DFT results

HSE06+D3 run on rhombohedral ZnIn2S4 (R3m), +1.5% biaxial strain in the (0001) plane finished: calculated bandgap energy = 1.22 eV [experiment: unstrained ZnIn2S4 (R3m): band gap 2.86 eV (single crystal, optical absorption at room temperature)]
HISS run on LaSeSiY (#160), keeping the LaYGeSe lattice finished: calculated bandgap energy = 0.00 eV
DFT-HSE06 run on O3Se (#182) finished: calculated bandgap energy = 0.33 eV
DFT-r2SCAN run on GeMg2PbSb4 (#82) finished: calculated bandgap energy = 0.35 eV